Task: estimate the PET-OMat-S (machine-learned potential) result for NaCuB₂Te₄ [I422, #97].
Answer: volume 22.5 Å³ per atom

Q: What does SevenNet-0 (machine-learned potential) give for BaSnO₂S [P4/mmm, #123] (remark: without LO-TO splitting)?
A: The highest zone-center phonon is 431 cm⁻¹.

Task: estimate the PBEsol result for intermetallic LuNi₅ [P6/mmm, #191] ((112̄0)-plane biaxial strain: -2.4%).
Answer: strain normal to the (11-20) plane 2.183 %

Task: estimate the LDA result for B2 CsCl (at 2 gigapascals).
Answer: volume 29.1 Å³ per atom
Measurements on CsCl (Pm-3m) at ambient pressure find a volume of 35.04 Å³/atom (diffraction).

Task: estimate the LDA result for gallium aluminum oxide (GaAlO₃) [R32, #155] ((0001)-plane biaxial strain: +1%).
Answer: volume 9.2 Å³ per atom

Task: estimate the LDA result for ordered Sn₀.₅Ge₀.₂₅Si₀.₂₅ [R3m, #160] (remark: doubtful: it includes the strain energy of another functional's geometry).
Answer: formation energy 0.17 eV per atom

Q: What does LDA give for Cd₃SeTe₂ [Imm2, #44] (constrained to the Hg₃SeTe₂ lattice) (remark: doubtful: the gap is so narrow that the bands may be crossed or inverted)?
A: The computed band gap is 0.14 eV.

Q: What does LDA give for cesium barium iodide (CsBaI₃) [Pm3̄m, #221] (remark: doubtful)?
A: The hole mass (harmonic mean over directions) is 1.377 m_e.

Q: What does mBJ give for In2Si2O7 [C2/m] (remark: doubtful)?
A: The hole mass (harmonic mean over directions) is 2.721 m_e.

Q: What does LDA give for Mg3Sc3Tl2 [Amm2]?
A: The formation energy is -0.21 eV per atom.

Task: estimate the HSE06@PBE result for a sheet of SnSe (+1% biaxial strain in its plane).
Answer: computed smallest direct gap 1.451 eV

Task: estimate the PBE result for SrRuO3 [Imma] (remark: doubtful: it includes the strain energy of another functional's geometry).
Answer: formation energy -1.80 eV per atom